Within DFT-PBEsol, MoFe₂B₄ (molybdenum iron boride) in Immm (-1% uniaxial strain along [010]) is found to have a mean atomic volume of 8.1 Å3/atom. When unstrained MoFe2B4 (Immm) is measured, the volume is 8.47 Å³/atom (diffraction). Within DFT-PBE, TaV₂MoS₆ (tantalum vanadium molybdenum sulfide) in R3 (remark: doubtful) is found to have a mean atomic volume of 17.4 Å3/atom. Within DFT-PBEsol, LaLuAl2O6 in P-3m1 is found to have a mean atomic volume of 12.3 Å3/atom. SnSi₂O₆ in C2 (-1.5% uniaxial strain along [100]) was studied in DFT-PBE, where its mean atomic volume equals 14.8 Å3/atom. Within EAM (force field), WMo2 in P-3m1 (-1.2% uniaxial strain along [0001]) is found to have a mean atomic volume of 15.7 Å3/atom. Ga₃InAs₃P in Amm2 was studied in GFN1-xTB (tight binding), where its mean atomic volume equals 24.0 Å3/atom. Ca₃PbS (calcium lead sulfide) in Pm-3m (at 1 GPa) was studied in PET-OMAD-S (machine-learned potential), where its mean atomic volume equals 28.7 Å3/atom. Within DFT-PBEsol, Mg2AsCl in R3m (-3% biaxial strain in the (0001) plane) is found to have a mean atomic volume of 25.5 Å3/atom. Sb₄SeTe₅ in C2/m (-0.5% uniaxial strain along [100]) was studied in PW91, where its mean atomic volume equals 33.2 Å3/atom. karrooite (MgTi2O5) in Cmcm (+2% biaxial strain in the (001) plane) was studied in GFN1-xTB (tight binding), where its mean atomic volume equals 10.2 Å3/atom. In experiments on unstrained MgTi2O5 (Cmcm), the volume is 11.37 Å³/atom (diffraction). BN (boron nitride) in P-6m2 (-1% uniaxial strain along [11-20]) was studied in rev-vdW-DF2, where its mean atomic volume equals 8.8 Å3/atom. Measurements on unstrained BN (F-43m) find a volume of 5.91 Å³/atom (diffraction). AuSn2Sb2 in C222 (-2.25% uniaxial strain along [100]) was studied in DFT-r2SCAN, where its mean atomic volume equals 26.3 Å3/atom.